We ran r²SCAN on Sr2HgNpO6 [C2/m] and found that its volume is 15.5 Å3/atom.

We ran r²SCAN on K3Li2IO6 [C2/m] and found that its volume is 15.4 Å3/atom.

When Mg2Cu2Zn [C2/c] is calculated with r²SCAN, the volume is 15.7 Å3/atom.

We ran r2SCAN+rVV10 on KTl2CdCl5 [Immm] and found that its volume is 30.6 Å3/atom.

When K2Cu5Te5 [Cmcm] is calculated with r2SCAN+rVV10, the volume is 25.1 Å3/atom.

We ran r2SCAN+rVV10 on C22H30NiS4 [P-1] and found that its volume is 9.5 Å3/atom.

When Cs2ReCl4F2 [C2/m] is calculated with r2SCAN+rVV10, the volume is 26.0 Å3/atom.

When Pd5Cd [Cmmm] is calculated with r²SCAN, the volume is 15.5 Å3/atom.

When Rb2RhSe2 [Immm] is calculated with r2SCAN+rVV10, the volume is 28.7 Å3/atom.

When ScCoSi2 [Immm] is calculated with r²SCAN, the volume is 14.5 Å3/atom.

When Ba2Cu2F7 [P-1] is calculated with r2SCAN+U, the volume is 17.0 Å3/atom.

When Mg2Cu2In [P4/mbm] is calculated with r²SCAN, the volume is 17.2 Å3/atom.

When ThRe4Si2 [Pnnm] is calculated with r²SCAN, the volume is 16.8 Å3/atom. In experiments on ThRe4Si2 (Pnnm), the volume is 16.65 Å³/atom (diffraction).

We ran r²SCAN on CaLaAu3 [Cmcm] and found that its volume is 24.8 Å3/atom.

We ran r2SCAN+rVV10 on Rb3KU2Se6 [C2/m] and found that its volume is 32.7 Å3/atom.

We ran r²SCAN on LaRhAl11 [C2/m] and found that its volume is 17.1 Å3/atom.

When Dion–Jacobson RbPrNb2O7 [Imma] is calculated with r²SCAN, the volume is 15.2 Å3/atom.

We ran r2SCAN+rVV10 on Li3Tl2I5 [C2/m] and found that its volume is 33.3 Å3/atom.

We ran r2SCAN+rVV10 on RbK5Br6 [C2/m] and found that its volume is 35.8 Å3/atom.

When CaLaMgNbO6 [Cm] is calculated with r²SCAN, the volume is 12.3 Å3/atom.

We ran r2SCAN+rVV10 on Rb4BrCl3 [Cmmm] and found that its volume is 36.3 Å3/atom.

We ran r²SCAN on K2EuNb2O7 [I4/mmm] and found that its volume is 14.3 Å3/atom.

When NaEuMnH6 [F-43m] is calculated with r²SCAN, the volume is 10.4 Å3/atom.

When V2(PO4)3 [P-1] is calculated with r2SCAN+U, the volume is 12.6 Å3/atom. When V2(PO4)3 (P21/c) is measured, the volume is 12.20 Å³/atom (diffraction).

We ran r2SCAN+rVV10 on Rb2LiUS4 [P2/m] and found that its volume is 25.9 Å3/atom.

We ran r²SCAN on Pd4CuAu4 [I4/mmm] and found that its volume is 15.7 Å3/atom.

When BiTa3(PO4)6 [R3] is calculated with r²SCAN, the volume is 14.6 Å3/atom.

When Dy2Rh3Si5 [C2/c] is calculated with r²SCAN, the volume is 16.2 Å3/atom.

We ran r²SCAN on AgAu12Zn3 [P4/mmm] and found that its volume is 16.9 Å3/atom.

When La2Pd3InAl4 [P-4m2] is calculated with r²SCAN, the volume is 20.6 Å3/atom.

When Ni5GaBi [P4/mmm] is calculated with r²SCAN, the volume is 13.4 Å3/atom.

We ran r²SCAN on Li2PbNpSe4 [P2/m] and found that its volume is 24.8 Å3/atom.